Calculations on tetragonal ordered Hf0.2Zr0.8N (I4/mmm, #139) ((001) in-plane biaxial strain of -2.4%) with LDA yield a density of states within about 0.2 eV of the Fermi energy of 0.294 states/eV per atom, a total energy per atom referenced to zero strain of 31.00 meV/atom and a mean in-plane normal stress in the tension-positive convention of -19.55 GPa. With PET-OMAD-S (machine-learned potential), we obtain for akimotoite (magnesium metasilicate) (-1.5% uniaxial strain parallel to [1-100]) a total energy per atom referenced to zero strain of 2.309 meV/atom and a uniaxial tensile stress (negative in compression) of -5.550 GPa. With r2SCAN+rVV10, we obtain for orthorhombic CaMn2O3 (Cmmm, #65) (remark: doubtful: it includes the strain energy of another functional's geometry) a heat of formation of -2.2 eV atom⁻¹. Calculations on Sc3IrRhGe (I4/mmm) with GAM (remark: doubtful: it relaxed to a cell whose proportions differ from the given one's by over 8%) yield a density of states within about 0.4 eV of the Fermi energy of 0.588 states/eV per atom. With PET-OMat-S+D3(BJ) (machine-learned potential), we obtain for triclinic Na2H16SO12 (P-1, #2) ((001) in-plane biaxial strain of +0.75%) a volume per atom of 9 Å³/atom. Experimentally, unstrained Na2H16SO12 (P-1) has a volume of 8.45 Å³/atom (293 K, diffraction). Calculations on triclinic CuFeBr2I2 (P1, #1) with GW (G0W0 from r2SCAN) yield a computed band gap E_g of 1.9 eV. Calculations on FePt2Ni4 (C2/m) with PBEsol yield a computed band gap E_g of 0.0 eV. With vdW-DF2, we obtain for tetragonal molybdenum monoboride (I4_1/amd, #141) a volume per atom of 11 Å³/atom. Experiment gives MoB (I41/amd) a volume of 10.23 Å³/atom (diffraction).